Calculated properties

Within B1WC, delafossite CuO2Sc (R-3m, No. 166) is found to have a computed smallest direct gap of 3.665 eV. Experiment gives it an optical gap of 3.88 eV (3-layer polytype, powder, UV-vis absorption spectra).

Within HSE06+D3, trigonal Se (P3121) is found to have a c of 4.898 angstrom, a density of 4.421 g/cc, a mean nearest-neighbour distance of 2.348 angstrom, a shortest Se nearest-neighbour distance of 2.348 angstrom and a largest Se–ligand distance in the first coordination shell of 2.348 angstrom. As measured, Se (P3121) has a = 4.35, c = 4.95 Å (286 K) and a density of 4.79 g/cm³ (hexagonal (metallic)).

Within HSE06+D3, C4S6 (P2_1/c, No. 14) is found to have a lattice constant a of 5.967 angstrom, a b lattice parameter of 6.715 angstrom, a c of 10.75 angstrom, a density of 1.936 g/cc, a mean nearest-neighbour distance of 1.615 angstrom and a cell angle beta (conventional cell) of 106.8 degrees. Measurements on it find a = 5.805 Å (293 K, X-ray diffraction, on the paper's own axes).

Within optPBE-vdW, C2H6O6 (P21/c) (remark: doubtful: it relaxed to a cell whose proportions differ from the given one's by over 8%) is found to have a directionally averaged hole effective mass (harmonic mean) of 3.180 m₀.

AuCoIn2Ni2 (P-4m2, No. 115) was studied in PBEsol (remark: not the ground state), where its net spin moment equals 0.23 μB per atom.

Within r2SCAN+rVV10, Pt2S2Se4Sn (P3m1, No. 156) is found to have a lattice constant a of 3.704 angstrom, a c of 16.67 angstrom, a density of 7.451 g/cc and a mean nearest-neighbour distance of 2.529 angstrom.

Within r2SCAN, Hf3Pt (Pm-3n, No. 223) (in the Ti3Pt lattice) is found to have an incompressibility of 327 GPa.

NV4 (Pm-3m, No. 221) was studied in HSE06, where its lowest zone-center optical phonon frequency (negative if imaginary) equals 192.8 1/cm.

PbMgS2 (I-42d) was studied in PBEsol, where its E_f equals -0.82 eV/atom.

Within r2SCAN, InN2Sc (P-3m1, No. 164) (P-3m1 configuration, 25% heteroatomic pairs) is found to have a computed VBM–CBM gap of 1.04 eV.

Cu6Pb (R-3m, No. 166) was studied in BEEF-vdW, where its N(E) within ~0.2 eV of E_F equals 0.325 states/eV per atom.

Fe4MnPd3 (P4/mmm, No. 123) was studied in r2SCAN, where its E_f equals -0.07 eV/atom.

HfTiO4 (hafnium titanate) (P-4m2, No. 115) (in the HfSnO4 lattice) was studied in GW (G0W0@PBE), where its computed smallest direct gap equals 3.863 eV.

BaF2 (P63/mmc) (at 4 GPa) was studied in WC, where its onset of the high-absorption region (α ≥ 10/μm) equals 7.023 eV, its optical reflectivity at a wavelength of 589 nm equals 7.134 %, its refractive index at a wavelength of 589 nm equals 1.729, its extinction coefficient at 589 nm equals 0.000, its refractive index at a wavelength of 193 nm equals 2.031 and its extinction coefficient at 193 nm equals 0.001. In experiments on BaF2 (Fm-3m) at ambient pressure, the refractive index is 1.458 (at 4000 nm).

Within rVV10, Br3CF3Si (C2/m, No. 12) is found to have a directionally averaged hole effective mass (harmonic mean) of 1.686 m₀, a Hill-averaged shear modulus G_H of 3.51 GPa, a VRH-averaged elastic modulus E of 9.40 GPa and a Poisson's ratio ν_H in the Hill approximation of 0.339.

NbW4Mo2 (Cm) (+1.5% biaxial strain in the (001) plane) was studied in r2SCAN, where its lattice constant a equals 18.59 angstrom, its b lattice parameter equals 4.567 angstrom, its c equals 2.720 angstrom, its density equals 14.76 g/cc, its mean nearest-neighbour distance equals 2.720 angstrom and its shortest W nearest-neighbour distance equals 2.720 angstrom.

NaLaNiCuAs2 (P-6m2) (+1.6% biaxial strain in the (0001) plane) was studied in PBEsol, where its N(E) within ~0.4 eV of E_F equals 0.563 states/eV per atom, its strain energy per atom equals 6.271 meV atom⁻¹ and its avg. in-plane stress (+ = tension) equals 3.010 GPa.

Within r2SCAN+D3(BJ), sudovikovite (platinum(IV) selenide) (+1.5% biaxial strain parallel to (0001)) is found to have a lattice constant a of 3.789 angstrom, a c of 5.024 angstrom, a density of 9.385 g/cc, a mean nearest-neighbour distance of 2.527 angstrom, a shortest Se nearest-neighbour distance of 2.527 angstrom and a largest Se–ligand distance in the first coordination shell of 2.527 angstrom. In the lab, unstrained PtSe2 (P-3m1) shows a density of 9.53 g/cm³. In the lab, unstrained PtSe2 (hexagonal, P-3m1) shows a = 3.75, c = 5.06 Å.

Within PET-OMat-S (machine-learned potential), LiNiPdSc (F-43m, No. 216) (in the MgScPdNi lattice) is found to have an elastic tensor component C11 of 62.71 GPa, an elastic tensor component C12 of 68.87 GPa and an elastic tensor component C44 of 30.94 GPa.

Within mBEEF, Cu2Mo2Nb3 (R3m, No. 160) (remark: doubtful: the average over energy may be far from the value at the Fermi level itself, and can even change the other way) is found to have a N(E) within ~0.2 eV of E_F of 1.056 states/eV per atom.

Co4NiRu3 (Pm, No. 6) was studied in MACE-MPA-0 (machine-learned potential), where its incompressibility equals 228 GPa.

Within PET-OMat-S+D3(BJ) (machine-learned potential), As4STe2 (R-3m, No. 166) (remark: doubtful: it relaxed to a cell whose proportions differ from the given one's by over 8%) is found to have a V/N of 23.2 Å^3/atom.

Within PBEsol, Te5Ti (Cmmm, No. 65) is found to have an E_f of -0.20 eV/atom.

MnNi6 (C2/m, No. 12) (in the MnFe6 lattice) was studied in PBEsol+DMFT, where its largest lasting magnetic moment of any d shell in the paramagnetic regime equals 2.715 Bohr magnetons and its highest instantaneous on-site magnetic moment of the d electrons equals 3.106 Bohr magnetons.

Within LDA, Ba2GaIn3Pt4 (P-4m2, No. 115) is found to have a computed VBM–CBM gap of 0.00 eV.

FGaS (P3m1, No. 156) (at 2 gigapascals) was studied in HSE06+D3, where its lattice constant a equals 3.613 angstrom, its c equals 4.899 angstrom, its density equals 3.621 g/cc, its mean nearest-neighbour distance equals 1.931 angstrom and its volume change equals -5.495 %.

Within LDA, AsPd5V (P4/mmm, No. 123) is found to have a lowest zone-center optical phonon frequency (negative if imaginary) of 101.7 1/cm.

Within CHGNet 0.3.0+D3(BJ) (machine-learned potential), Mo2S2SeTe5W2 (Cm, No. 8) (+3% (001) biaxial strain, out-of-plane dimension fixed) is found to have a strain energy per atom of 14.81 meV atom⁻¹ and an avg. in-plane stress (+ = tension) of 3.065 GPa.

GaIn2Se2Te (Cm, No. 8) was studied in HSE06+D3, where its lattice constant a equals 21.04 angstrom, its b lattice parameter equals 4.044 angstrom, its c equals 9.028 angstrom, its density equals 5.241 g/cc, its mean nearest-neighbour distance equals 2.622 angstrom and its cell angle beta (conventional cell) equals 105.1 degrees.

Within PBEsol0, MgSeTeZn (R3m, No. 160) is found to have a V/N of 27.0 Å^3/atom.

Within r2SCAN, Al2As3In3Sb2 (Imm2, No. 44) is found to have a lattice constant a of 4.332 angstrom, a b lattice parameter of 4.332 angstrom, a c of 30.55 angstrom, a density of 5.021 g/cc and a mean nearest-neighbour distance of 2.612 angstrom.

Within r2SCAN, TaP (P-6m2) is found to have an incompressibility of 211 GPa. Measurements on TaP (I41md) find a bulk modulus of 225 GPa (synchrotron XRD in a diamond anvil cell).